First-principles data

MgLuAg2 (space group P4/mmm) by PET-OMat-S (machine-learned potential) => V/N 21 Å³/atom
rhombohedral Co3Nb2Pt (space group #166), uniaxial strain ε = +1% along [1-100] by DFT (PBEsol) => V/N 13 Å³/atom
PtNiCu3Al5 (space group P4mm) by DFT (PBEsol) => V/N 13 Å³/atom
Ba4Au2BiP (space group Pmmm) by PET-OMat-S+D3(BJ) (machine-learned potential) => V/N 33 Å³/atom
triclinic C6H6N4O2 (space group #2), external pressure of 2 GPa by r2SCAN+D3(BJ) => V/N 8 Å³/atom; vs lab value: C6H6N4O2 (P-1) at ambient pressure: volume 9.31 Å³/atom (153 K, diffraction)
orthorhombic CoFe2Ni3Pt2 (space group #47), uniaxial strain ε = -2.25% along [100] by DFT (PBEsol) => V/N 12 Å³/atom
MoCu3Co2 (space group P-6m2) by DFT (PBEsol) => V/N 12 Å³/atom
monoclinic AgSeTeY (space group #10) by DFT (PBEsol) => V/N 25 Å³/atom
tetragonal CoRuSc4 (space group #97), external pressure of 2 GPa by DFT (PBEsol) => V/N 18 Å³/atom
Al3CoNi (space group P3m1) by EAM (force field) => V/N 16 Å³/atom
tetrataenite (FeNi), uniaxial strain ε = +3% along [100] by MACE-MPA-0 (machine-learned potential) (remark: not the ground state) => V/N 12 Å³/atom; vs lab value: unstrained FeNi (P4/mmm): volume 11.49 Å³/atom (diffraction)
TaNb2Mo8 (space group C2/m) by DFT (r2SCAN) => V/N 16 Å³/atom
monoclinic C3Ti2V2 (space group #12), under biaxial strain of -1.5% in the (001) plane by DFT (r2SCAN) => V/N 11 Å³/atom
RbFeCl3 (space group Pm-3m) by DFT (PBEsol) => V/N 23 Å³/atom
hexagonal CdInLa (space group #186) by PET-MAD-S 1.6 (machine-learned potential) => V/N 28 Å³/atom
triclinic Au2Hg2Y2Zn (space group #2), P-1 site ordering, fraction of unlike pairs = 25% by DFT (PBEsol) => V/N 21 Å³/atom
monoclinic ReS3Ta2Te3 (space group #8) by optPBE-vdW => V/N 24 Å³/atom
trigonal Al2C2MoNb3 (space group #156) by vdW-DF-cx => V/N 14 Å³/atom
rhombohedral Hg2S3SeZn2 (space group #160) by DFT (PBEsol) => V/N 23 Å³/atom
cubic InLiPd2 (space group #225) by hybrid DFT (HSE06) => V/N 16 Å³/atom
trigonal Co8IrNi (space group #156) by DFT (PBEsol) => V/N 11 Å³/atom
LaLu2TaO7 (space group Cmcm) by DFT (r2SCAN) => V/N 13 Å³/atom
rhombohedral Co3Nb2Ru (space group #166) by DFT (PBEsol) => V/N 13 Å³/atom
orthorhombic Co4GeSi3V2 (space group #38) by r2SCAN+rVV10 => V/N 13 Å³/atom
Hf2ZrTiN4 (space group C2/m), -1.5% biaxial strain in the (100) plane by DFT (r2SCAN) => V/N 11 Å³/atom
tetragonal Ag3K2LiO8V2 (space group #81) by PET-OMat-S+D3(BJ) (machine-learned potential) => V/N 15 Å³/atom
cubic Cr2Ti (space group #227) by PET-OMAD-S (machine-learned potential) => V/N 13 Å³/atom; vs lab value: Cr2Ti (P63/mmc): volume 14.05 Å³/atom (diffraction)
CS2 (space group Cmce) by PET-OMat-S+D3(BJ) (machine-learned potential) => V/N 26 Å³/atom
monoclinic C4H7BrINTe2 (space group #9) by hybrid DFT (HSE06) => V/N 18 Å³/atom
cubic Ga2Se4Zn (space group #227) by N12 => V/N 21 Å³/atom
rhombohedral AgF6V (space group #148) by DFT (r2SCAN) => V/N 14 Å³/atom
tetragonal Ba2HfO6Zr (space group #123) by SCAN => V/N 15 Å³/atom